Simulation summary

We ran LDA on Al3P2As (P3m1) and found that its volume is 20.8 Å³/atom. When ScAlO3 (Pnma) is measured, the volume is 9.30 Å³/atom (diffraction). When ScAlO3 (scandium aluminate) (R3m) is calculated with SCAN, the volume is 10.3 Å³/atom. We ran MACE-MPA-0 (machine-learned potential) on InCrO3 (Pna21) (+2.4% biaxial strain in the (100) plane) and found that its volume is 11.4 Å³/atom. When P2Se3 (diphosphorus triselenide) (P21/c) is calculated with PBE+D3(BJ), the volume is 23.3 Å³/atom. We ran PBEsol on TiMgS3 (P1) and found that its volume is 19.3 Å³/atom. We ran MACE-MPA-0 (machine-learned potential) on CrBiKO3 (Imm2) (remark: doubtful: it relaxed to a cell whose proportions differ from the given one's by over 8%) and found that its volume is 15.5 Å³/atom. We ran PBEsol on Co3Cu4 (R-3m) (+1% biaxial strain in the (0001) plane) and found that its volume is 11.1 Å³/atom. When W6Nb (Fmmm) is calculated with GFN1-xTB (tight binding), the volume is 16.9 Å³/atom. We ran LDA on Fe3LaBa2O9 (P-3m1) (+2% [11-20] uniaxial strain) and found that its volume is 11.3 Å³/atom. We ran PBE on Al2YLaO6 (R32) (+0.5% [0001] uniaxial strain) and found that its volume is 10.9 Å³/atom. We ran PBE on Ta5V3N8 (Fmm2) and found that its volume is 10.2 Å³/atom. When Zn3Cd3MgSe7 (R3m) is calculated with PBE+D3(BJ), the volume is 25.7 Å³/atom. When SnAgAu2 (P-6m2) is calculated with PET-OMat-S (machine-learned potential), the volume is 22.5 Å³/atom. When GeSSe (C2) (ordered C2 structure) is calculated with PBEsol, the volume is 25.1 Å³/atom. We ran MACE-MPA-0+D3(BJ) (machine-learned potential) on BiSb3SeTe5 (Cm) (+2.4% biaxial strain parallel to (100)) and found that its volume is 31.7 Å³/atom. When unstrained Cu2CoSnSe4 (I-42m) is measured, the volume is 22.72 Å³/atom (diffraction). We ran SevenNet-0 (machine-learned potential) on Cu2CoSnSe4 (copper cobalt tin selenide) (C2) (+1% biaxial strain parallel to (001)) and found that its volume is 23.3 Å³/atom. Experiment gives unstrained AgCuSe (Pmmn) a volume of 17.57 Å³/atom (diffraction). We ran PET-OMAD-S (machine-learned potential) on AgCuSe (copper silver selenide) (P4/nmm) (+1.5% [110] uniaxial strain) and found that its volume is 16.9 Å³/atom. When Mg3PAs (Cmme) (-3% biaxial strain in the (100) plane) is calculated with PET-OMAD-S+D3(BJ) (machine-learned potential), the volume is 20.6 Å³/atom. When Tl2BC2 (I4/mmm) is calculated with PBE, the volume is 16.1 Å³/atom. When ordered Mg0.25Cd0.25Zn0.5S (Amm2) is calculated with SevenNet-l3i5 (machine-learned potential), the volume is 23.5 Å³/atom. We ran PBEsol on Be12Co (I4/mmm) and found that its volume is 8.0 Å³/atom. We ran r2SCAN on Ga2BAs3 (P3m1) (at 1 GPa) and found that its volume is 19.5 Å³/atom. When SnTi2Pb3O9 (Pm) (+2.25% biaxial strain parallel to (001)) is calculated with r2SCAN, the volume is 13.5 Å³/atom. We ran PBE+D3(BJ) on CuAu-ordered Ga0.5Al0.5As and found that its volume is 22.9 Å³/atom.